Al3Cu3NbW (P4mm, tetragonal) was studied in AM05, where its density of electronic states g(E) within roughly 0.2 eV on either side of the Fermi level equals 0.628 states/eV per atom.

Mg3Pt2PdGa3 (P-62m) was studied in DFT-r2SCAN (remark: doubtful), where its density of electronic states g(E) within roughly 0.2 eV on either side of the Fermi level equals 0.278 states/eV per atom.

Within DFT (LDA), AlNiRuTi (F-43m, cubic) (in the TiRuRhAl lattice) is found to have a density of electronic states g(E) within roughly 0.2 eV on either side of the Fermi level of 0.749 states/eV per atom, a mean carrier speed at the Fermi energy of 3.258 10⁵ m/s and a largest atomic spin magnetic moment of 0.000 μB.

Within DFT (LDA), Ga3PdSr2 (P-6m2, hexagonal) is found to have a density of electronic states g(E) within roughly 0.2 eV on either side of the Fermi level of 0.616 states/eV per atom.

Within WC, CuHfSi2 (P4/nmm, tetragonal) (+2.4% (001) biaxial strain) is found to have a density of electronic states g(E) within roughly 0.2 eV on either side of the Fermi level of 0.420 states/eV per atom.

Ta2NbMoP4 (Pmm2) was studied in SCAN, where its density of electronic states g(E) within roughly 0.2 eV on either side of the Fermi level equals 0.344 states/eV per atom.

Within v2-sregTM, Pd5Co (Cmmm, orthorhombic) is found to have a density of electronic states g(E) within roughly 0.2 eV on either side of the Fermi level of 1.218 states/eV per atom, a spin polarization P close to the Fermi level of -51.82 % and a largest atomic spin magnetic moment of 2.214 μB.

Within DFT-r2SCAN, PdRhTi4 (P4/mmm, tetragonal) (-3% (001) biaxial strain) is found to have a density of electronic states g(E) within roughly 0.2 eV on either side of the Fermi level of 0.583 states/eV per atom, a strain energy per atom of 12.95 meV/atom and a mean in-plane normal stress in the tension-positive convention of -3.831 GPa.

MoTa3 (Cmcm, orthorhombic) was studied in DFT-r2SCAN, where its density of electronic states g(E) within roughly 0.2 eV on either side of the Fermi level equals 0.970 states/eV per atom.

Within SG4, SrMgAgSi2 (I-4m2) is found to have a density of electronic states g(E) within roughly 0.2 eV on either side of the Fermi level of 0.218 states/eV per atom.

Within DFT-r2SCAN, AgLuMg2 (F-43m, cubic) (in the Mg2LaAg lattice) is found to have a density of electronic states g(E) within roughly 0.2 eV on either side of the Fermi level of 0.624 states/eV per atom and a mean carrier speed at the Fermi energy of 5.669 10⁵ m/s.

Within r2SCAN+SOC, Ga2Cu2ScLa (P-3m1, trigonal) (at p = 3 GPa) is found to have a density of electronic states g(E) within roughly 0.2 eV on either side of the Fermi level of 0.482 states/eV per atom.

Within HISS+SOC, Al5Ge3 (P1, triclinic) (remark: doubtful: it relaxed to a cell whose proportions differ from the given one's by over 8%) is found to have a density of electronic states g(E) within roughly 0.2 eV on either side of the Fermi level of 0.149 states/eV per atom.

Within PBEsol+SOC, PtPbS3Te (P3m1, trigonal) is found to have a density of electronic states g(E) within roughly 0.2 eV on either side of the Fermi level of 0.361 states/eV per atom.

hcp Co (P63/mmc) (-1% uniaxial strain along [1-100]) was studied in DFT-PBEsol, where its density of electronic states g(E) within roughly 0.2 eV on either side of the Fermi level equals 0.847 states/eV per atom, its spin polarization P close to the Fermi level equals -61.96 %, its largest atomic spin magnetic moment equals 1.625 μB, its strain energy per atom equals 1.081 meV/atom and its longitudinal stress in uniaxial tension (+) or compression (−) equals -3.177 GPa. In experiments on unstrained Co (P63/mmc), the ordered moment is 1.71 μB (powder, for Co).

Within DFT-r2SCAN, Ni2Pd2GeSi (P4mm, tetragonal) is found to have a density of electronic states g(E) within roughly 0.2 eV on either side of the Fermi level of 0.149 states/eV per atom.

Within optPBE-vdW, CuTi2Ge (P4/mmm, tetragonal) (+1% (001) biaxial strain) is found to have a density of electronic states g(E) within roughly 0.2 eV on either side of the Fermi level of 1.019 states/eV per atom, a mean carrier speed at the Fermi energy of 2.376 10⁵ m/s, a strain energy per atom of 1.020 meV/atom and a mean in-plane normal stress in the tension-positive convention of 1.037 GPa.

Within HSE12, PdAu (P-6m2, hexagonal) is found to have a density of electronic states g(E) within roughly 0.2 eV on either side of the Fermi level of 0.372 states/eV per atom and a mean carrier speed at the Fermi energy of 7.330 10⁵ m/s.

Within rMS-RPBEl, TaNi2 (P6/mmm) is found to have a density of electronic states g(E) within roughly 0.2 eV on either side of the Fermi level of 1.259 states/eV per atom and a mean carrier speed at the Fermi energy of 3.427 10⁵ m/s.

Within vdW-DF-cx, Lu2SbTe (R3m, rhombohedral) (in the Y2SbTe lattice) is found to have a density of electronic states g(E) within roughly 0.2 eV on either side of the Fermi level of 0.596 states/eV per atom and a mean carrier speed at the Fermi energy of 3.563 10⁵ m/s.

Within DFT (LDA), Cr4NbTi (F-43m, cubic) is found to have a density of electronic states g(E) within roughly 0.2 eV on either side of the Fermi level of 0.679 states/eV per atom.

Sn4AuNi (P4/mmm, tetragonal) was studied in DFT-r2SCAN, where its density of electronic states g(E) within roughly 0.2 eV on either side of the Fermi level equals 0.377 states/eV per atom, its ħω_p (directional average) equals 6.607 eV, its ħω_p,ab equals 6.657 eV, its intraband plasma frequency ωp (E ∥ c) equals 6.505 eV, its bulk resistivity × MFP, directional mean equals 11.18 10⁻¹⁶ Ω m² and its ρλ figure of merit for basal-plane transport equals 11.05 10⁻¹⁶ Ω m².

Cu3Au-type Pt3Zr (+0.75% (001) biaxial strain) was studied in DFT-r2SCAN, where its density of electronic states g(E) within roughly 0.2 eV on either side of the Fermi level equals 0.149 states/eV per atom, its strain energy per atom equals 1.994 meV/atom and its mean in-plane normal stress in the tension-positive convention equals 2.584 GPa.

Within SG4, Bi2GeS (I-42d, tetragonal) (remark: doubtful: it relaxed to a cell whose proportions differ from the given one's by over 8%) is found to have a density of electronic states g(E) within roughly 0.2 eV on either side of the Fermi level of 0.501 states/eV per atom.

ZnRh2NiC (P4/mmm) was studied in vdW-DF-cx, where its density of electronic states g(E) within roughly 0.2 eV on either side of the Fermi level equals 0.265 states/eV per atom.

Within r2SCAN+SOC, Ta4NbW5 (P4/mmm) is found to have a density of electronic states g(E) within roughly 0.2 eV on either side of the Fermi level of 0.698 states/eV per atom.

SnPdSc (F-43m, cubic) was studied in WC, where its density of electronic states g(E) within roughly 0.2 eV on either side of the Fermi level equals 0.948 states/eV per atom and its mean carrier speed at the Fermi energy equals 3.347 10⁵ m/s.

Within v2-sregTM, PtFe5 (Cmmm, orthorhombic) is found to have a density of electronic states g(E) within roughly 0.2 eV on either side of the Fermi level of 0.545 states/eV per atom, a spin polarization P close to the Fermi level of -49.12 % and a largest atomic spin magnetic moment of 2.742 μB.

Within DFT-PBEsol, ScMgSi2 (P4/mmm, tetragonal) is found to have a density of electronic states g(E) within roughly 0.2 eV on either side of the Fermi level of 0.497 states/eV per atom, a mean carrier speed at the Fermi energy of 6.061 10⁵ m/s, a shear modulus (VRH average) of 40.09 GPa, a Hill-averaged Young's modulus of 103.7 GPa, a C11 of 107.9 GPa and a C12 of 63.78 GPa.

GaAgLaCa (F-43m, cubic) was studied in PBEsol+SOC, where its density of electronic states g(E) within roughly 0.2 eV on either side of the Fermi level equals 0.693 states/eV per atom.

Y3Co2Ga (P4/mmm) (-2.25% biaxial strain in the (001) plane) was studied in DFT-r2SCAN, where its density of electronic states g(E) within roughly 0.2 eV on either side of the Fermi level equals 0.480 states/eV per atom, its spin polarization P close to the Fermi level equals -3.85 %, its largest atomic spin magnetic moment equals 1.406 μB, its strain energy per atom equals 9.648 meV/atom and its mean in-plane normal stress in the tension-positive convention equals -3.126 GPa.

Al2Co3V (P4/mmm, tetragonal) (in the VCo3Ga2 lattice) was studied in PBEsol+SOC, where its density of electronic states g(E) within roughly 0.2 eV on either side of the Fermi level equals 0.665 states/eV per atom.